crystal, space group, system, method, remark, result, observed
C15 Co2Ti, Fd-3m, "Sc at the Ti position, 12.5% Sc doping", DFT-PBEsol, -, mean density of states in a window of roughly ±0.4 eV centred on EF 1.382 states/eV per atom, -
cadmium telluride(110) surface, -, 4.6-Å-thick slab, HSE06@PBE, -, computed lowest direct bandgap 2.700 eV, bulk CdTe (F-43m): band gap 1.56 eV (0 K)
2H-silicon carbide, P6_3mc, -, GFN1-xTB (tight binding), -, average volume per atom 11.3 Å³ per atom, volume 10.34 Å³/atom (diffraction)
Ga2AsBi, P-4m2, "neutral As-on-Bi antisite, 32-atom cell, from the pure elements", rev-vdW-DF2, doubtful: it includes the strain energy of another functional's geometry, energy of formation -0.68 eV, -